First-principles data

Crystal & Space group & System & Theory & Remark & Volume [Å³/atom] & observed \\
\hline
hexagonal NbWS4 & P-6m2, No. 187 & - & GFN1-xTB (tight binding) & - & 17 & - \\
tetragonal K2MnCoF6 & P4/mmm, No. 123 & uniaxially strained by +2.4% along [100] & PBEsol & not the ground state & 14 & - \\
tetragonal Zn2SSe & P4/mmm, No. 123 & - & PBEsol & - & 17 & - \\
ScAlO3 & R32 & +2% biaxial strain in the (0001) plane & PBE & - & 11 & unstrained ScAlO3 (Pnma): volume 9.30 Å³/atom (diffraction) \\
monoclinic HgZnS2 & Cm, No. 8 & - & PBE & - & 23 & - \\
rhombohedral CuCrAsI & R3m, No. 160 & - & PBE & - & 23 & - \\
LaZrNO2 & Pmma & - & r2SCAN & - & 14 & - \\
cubic Cr3GaO & Pm-3m, No. 221 & - & vdW-DF-cx & - & 11 & - \\
wurtzite gallium antimonide & P6_3mc, No. 186 & - & PBE+D3 & - & 30 & - \\
ruthenium & - & under biaxial strain of -0.5% in the (0001) plane & EAM (force field) & - & 13 & unstrained Ru (P63/mmc): volume 13.55 Å³/atom (diffraction) \\
monoclinic CdMn5Te6 & C2/m, No. 12 & - & PBE & - & 24 & - \\
hexagonal Ta5MoN6 & P-6m2, No. 187 & - & PET-MAD-S 1.6 (machine-learned potential) & - & 11 & - \\
monoclinic NiSbSe4 & P2/m, No. 10 & under biaxial strain of +1.5% in the (001) plane & PBEsol & - & 21 & - \\
trigonal HfW2N3 & P-3m1, No. 164 & - & MACE-MPA-0 (machine-learned potential) & doubtful: it relaxed to a cell whose proportions differ from the given one's by over 8% & 11 & - \\
Cd2Zn3S3Se2 & R3m & - & Stillinger-Weber (force field) & - & 23 & - \\
rhombohedral MgZn4S4Se & R3m, No. 160 & uniaxially strained by +4.5% along [0001] & PBEsol & doubtful: the cell isn't fully relaxed & 21 & - \\
NbCrN2 & Pmm2 & -1.2% uniaxial strain along [001] & CHGNet 0.3.0 (machine-learned potential) & - & 10 & - \\
orthorhombic W2MoO9 & Cmmm, No. 65 & uniaxially strained by +1.5% along [001] & PBEsol & - & 15 & - \\
chalcopyrite copper indium diselenide & - & - & PBEsol+D3(BJ) & - & 23 & volume 24.26 Å³/atom (diffraction) \\
chalcopyrite AgGaS2 & I-42d & at 1 GPa & CHGNet 0.3.0 (machine-learned potential) & - & 22 & AgGaS2 (I-42d) at ambient pressure: volume 21.15 Å³/atom (diffraction) \\
trigonal Sr2SbNbTe6 & P-3m1, No. 164 & - & PBEsol & - & 34 & - \\
monoclinic Sn5Si6 & C2/c, No. 15 & pressure: 8 GPa & PBE & - & 20 & - \\
orthorhombic TiNbSi4 & F222, No. 22 & under biaxial strain of -2.4% in the (010) plane & PBE & - & 14 & - \\
monoclinic InGa2BN4 & Cm, No. 8 & pressure: 5 GPa & MACE-MPA-0 (machine-learned potential) & - & 11 & - \\
orthorhombic In3NPAs & Imm2, No. 44 & - & PBE & - & 24 & - \\
orthorhombic Cu4Mn4PAs3 & Amm2, No. 38 & under biaxial strain of +2% in the (001) plane & MACE-MPA-0 (machine-learned potential) & not the ground state & 14 & - \\
tetragonal gallium arsenide & P4/mmm, No. 123 & - & SCAN & - & 19 & GaAs (F-43m): volume 22.59 Å³/atom (diffraction) \\
orthorhombic W4Mo3 & Fmm2, No. 42 & uniaxially strained by -2% along [010] & PBEsol & - & 15 & - \\
Ga2PSb & P3m1 & - & r2SCAN & - & 24 & - \\
tetragonal hafnium dihydride & - & - & PBE & - & 9 & volume 8.77 Å³/atom (diffraction) \\
monoclinic AgInSn & Cm, No. 8 & under biaxial strain of +1% in the (010) plane & PET-MAD-S 1.6 (machine-learned potential) & doubtful & 23 & - \\
In2GaAlN4 & Pm & - & PBEsol & - & 13 & - \\